Calculated properties

We ran PBE on PrTl3 (Pm-3m, no. 221) (remark: not the ground state) and found that its elastic constant C12 is 30.28 GPa, its elastic constant C44 is 27.82 GPa, its largest spin moment on one atom is 2.171 μB, its Poisson's ratio (Hill average) is 0.269, its longitudinal speed of sound in a polycrystal is 2.550 km/s and its transverse speed of sound in a polycrystal is 1.433 km/s.

We ran PBEsol on rutile hafnia and found that its elastic constant C12 is 196.2 GPa, its elastic constant C13 is 152.2 GPa, its elastic constant C33 is 473.6 GPa and its elastic constant C44 is 102.7 GPa.

When AlCo (Pm-3m, no. 221) (in the TiCo lattice) is calculated with r2SCAN, the elastic constant C12 is 44.99 GPa, the elastic constant C44 is 92.54 GPa, the largest spin moment on one atom is 0.580 μB, the Poisson's ratio (Hill average) is 0.156, the longitudinal speed of sound in a polycrystal is 5.040 km/s and the transverse speed of sound in a polycrystal is 3.219 km/s.

We ran PBEsol on NiSiV (F-43m, no. 216) and found that its elastic constant C12 is 141.5 GPa, its elastic constant C44 is 93.22 GPa, its largest spin moment on one atom is 0.672 μB, its Poisson's ratio (Hill average) is 0.310, its longitudinal speed of sound in a polycrystal is 7.128 km/s and its transverse speed of sound in a polycrystal is 3.743 km/s.

When half-Heusler copper manganese antimonide (in the MnPtSb lattice) is calculated with r2SCAN, the elastic constant C12 is 46.30 GPa, the elastic constant C44 is 41.99 GPa, the largest spin moment on one atom is 4.338 μB, the Poisson's ratio (Hill average) is 0.274, the longitudinal speed of sound in a polycrystal is 3.958 km/s and the transverse speed of sound in a polycrystal is 2.208 km/s. Measurements on unstrained MnCuSb (cubic, F-43m) find an ordered moment of 3.9 μB (for Mn, 4.2 K).

We ran WC on nickel and found that its elastic constant C12 is 176.8 GPa and its largest spin moment on one atom is 0.623 μB. Measurements on it find a C12 of 150 GPa (fcc, single crystal) and an ordered moment of 0.6 μB (fcc, for Ni, 0 K, neutron diffraction).

When cobalt (Fm-3m, no. 225) is calculated with PBEsol (remark: doubtful), the elastic constant C12 is 201.8 GPa, the Poisson's ratio (Hill average) is 0.295 and the longitudinal speed of sound in a polycrystal is 6.555 km/s. In the lab, Co (Fm-3m) shows a C12 of 160 GPa (298 K) and a Poisson's ratio of 0.337 (β (fcc), 298 K). In the lab, Co (P63/mmc) shows a longitudinal speed of sound of 5.732 km/s.

When FeRu2V (Fm-3m, no. 225) is calculated with PBEsol, the elastic constant C12 is 199.6 GPa, the elastic constant C44 is 132.6 GPa, the largest spin moment on one atom is 2.917 μB, the Poisson's ratio (Hill average) is 0.312, the longitudinal speed of sound in a polycrystal is 6.324 km/s and the transverse speed of sound in a polycrystal is 3.303 km/s.

We ran PBEsol on α-iron and found that its elastic constant C12 is 173.9 GPa, its elastic constant C44 is 127.3 GPa, its largest spin moment on one atom is 2.072 μB, its Poisson's ratio (Hill average) is 0.300, its longitudinal speed of sound in a polycrystal is 6.516 km/s and its transverse speed of sound in a polycrystal is 3.484 km/s. As measured, it has a C12 of 135.44 GPa (single crystal, 300 K), a C44 of 116 GPa (α, 298 K), an ordered moment of 2.175 μB (α, for Fe, 300 K, spin moment), a Poisson's ratio of 0.293 (bcc), a longitudinal speed of sound of 5950 m/s (293 K) and a transverse speed of sound of 3.24 km/s (α, 298 K).

We ran PBEsol on half-Heusler FeSbTi and found that its elastic constant C12 is 89.16 GPa, its elastic constant C44 is 40.08 GPa, its largest spin moment on one atom is 1.012 μB, its Poisson's ratio (Hill average) is 0.336, its longitudinal speed of sound in a polycrystal is 5.233 km/s and its transverse speed of sound in a polycrystal is 2.603 km/s.

When Au3Pt (Pm-3m, no. 221) (in the Ru3Pt lattice) is calculated with PBE, the elastic constant C12 is 457.9 GPa.

We ran PBEsol on LuMnRh2 (Fm-3m, no. 225) (in the MnRh2Ti lattice) and found that its elastic constant C12 is 219.3 GPa, its elastic constant C44 is 104.8 GPa, its largest spin moment on one atom is 3.432 μB, its Poisson's ratio (Hill average) is 0.354, its longitudinal speed of sound in a polycrystal is 5.348 km/s and its transverse speed of sound in a polycrystal is 2.543 km/s.

We ran PBEsol on C2CrTa (R-3m, no. 166) and found that its elastic constant C12 is 180.3 GPa, its elastic constant C13 is 176.6 GPa, its elastic constant C33 is 510.8 GPa, its elastic constant C44 is 232.9 GPa and its largest spin moment on one atom is 1.483 μB.

When TiZn (Pm-3m, no. 221) (in the ZnLi lattice) is calculated with PBEsol, the elastic constant C12 is 156.1 GPa and the elastic constant C44 is 129.8 GPa.

When L10 FeNi (P4/mmm, no. 123) is calculated with r2SCAN, the elastic constant C12 is 71.37 GPa, the elastic constant C13 is 151.5 GPa, the elastic constant C33 is 294.3 GPa, the elastic constant C44 is 114.0 GPa, the largest spin moment on one atom is 2.909 μB and the Poisson's ratio (Hill average) is 0.320. When Fe0.5Ni0.5 (alloy, Fm-3m) is measured, the ordered moment is 2.54 μB (single crystal, for Fe, 300 K, disordered, neutron scattering).

When Co3Nb (Pm-3m, no. 221) (in the NbRu3 lattice) is calculated with PBEsol, the elastic constant C12 is 60.88 GPa, the elastic constant C44 is 80.66 GPa, the largest spin moment on one atom is 0.796 μB, the Poisson's ratio (Hill average) is 0.223, the longitudinal speed of sound in a polycrystal is 4.495 km/s and the transverse speed of sound in a polycrystal is 2.686 km/s.